When CsS<sub>3</sub> [P-1] is calculated with DFT-HSE06, the theoretical band gap E<sub>g</sub> is 2.59 eV.
When La3MnFeS7 [P63] is calculated with DFT-HSE06, the theoretical band gap E<sub>g</sub> is 2.32 eV.
When CBr<sub>3</sub>F [Pnma] is calculated with HSE06+D3, the theoretical band gap E<sub>g</sub> is 4.79 eV.
When KPd<sub>2</sub>In<sub>3</sub> [Cmcm] is calculated with r2SCAN+rVV10, the theoretical band gap E<sub>g</sub> is 0.00 eV.
We ran GW (G0W0 from r2SCAN) on K2NiF4-type Ba<sub>2</sub>SnO<sub>4</sub> (start: r²SCAN) and found that its theoretical band gap E<sub>g</sub> is 4.80 eV.
We ran DD-RSH-CAM with spin-orbit coupling on YGaO3 [R-3] and found that its theoretical band gap E<sub>g</sub> is 6.97 eV.
When ScRhTe [F-43m] is calculated with r2SCANh, the theoretical band gap E<sub>g</sub> is 1.23 eV.
We ran DFT-HSE06 on perovskite DyGaO<sub>3</sub> (remark: 4f levels left out) and found that its theoretical band gap E<sub>g</sub> is 5.74 eV.
When Mg<sub>2</sub>ZnS<sub>3</sub> [Cc] is calculated with DFT-HSE06, the theoretical band gap E<sub>g</sub> is 4.12 eV.
We ran DFT-HSE06 on Y<sub>4</sub>NiMn<sub>3</sub>O<sub>12</sub> [P-1] and found that its theoretical band gap E<sub>g</sub> is 1.44 eV.
We ran DFT-r2SCAN on ZnGaPS [R3m] and found that its theoretical band gap E<sub>g</sub> is 2.08 eV.
We ran DFT-HSE06 on Y<sub>3</sub>MoO<sub>6</sub> [Ia-3] and found that its theoretical band gap E<sub>g</sub> is 2.80 eV.
We ran DFT-HSE06 on ZnSb<sub>2</sub>O<sub>4</sub> [P4<sub>2</sub>/mbc] and found that its theoretical band gap E<sub>g</sub> is 3.70 eV.
We ran DFT-HSE06 on La2Zn2O5 [Pnma] and found that its theoretical band gap E<sub>g</sub> is 3.54 eV.
When Sc<sub>5</sub>Rh<sub>3</sub> [P6<sub>3</sub>/mcm] is calculated with DFT-r2SCAN, the theoretical band gap E<sub>g</sub> is 0.00 eV.
We ran DFT-HSE06 on Bi2CdO2Se2 [P42/nmc] and found that its theoretical band gap E<sub>g</sub> is 1.82 eV.
We ran DFT-HSE06 on CuRuO<sub>4</sub> [Pnc2] and found that its theoretical band gap E<sub>g</sub> is 1.14 eV.
When tetragonal SrBi<sub>2</sub>Ta<sub>2</sub>O<sub>9</sub> is calculated with DFT-HSE06, the theoretical band gap E<sub>g</sub> is 3.50 eV. As measured, SrBi2Ta2O9 (Cmc21) has a band gap of 3.94 eV (photoconductivity).
We ran DD-RSH-CAM with spin-orbit coupling on ZnSb<sub>2</sub>O<sub>6</sub> [P4<sub>2</sub>/mnm] and found that its theoretical band gap E<sub>g</sub> is 4.22 eV. Experiment gives it a band gap of 3.35 eV (powder, UV-vis diffuse reflectance).
We ran an optimally tuned hybrid with spin-orbit coupling on ordered In<sub>0.5</sub>Al<sub>0.5</sub>P [P-4m2] and found that its theoretical band gap E<sub>g</sub> is 2.38 eV. In experiments on In0.5Al0.5P (alloy, F-43m), the smallest direct gap is 2.61 eV (film, 6e+17 carriers per cm³, p-type cladding layer in laser structure, photoreflectance).
When MnPt [P4/mmm] is calculated with revTPSS, the theoretical band gap E<sub>g</sub> is 0.00 eV. In experiments on it, the band gap is 0 eV (metallic, no gap).
When K2HgGeSe4 [I-42m] is calculated with HSEsol, the theoretical band gap E<sub>g</sub> is 2.40 eV.
We ran DFT-HSE06 on K2TlGdI6 [P21/c] and found that its theoretical band gap E<sub>g</sub> is 3.44 eV.
When La<sub>4</sub>GeAsTe<sub>2</sub> [P2/m] is calculated with DFT-r2SCAN, the theoretical band gap E<sub>g</sub> is 0.00 eV.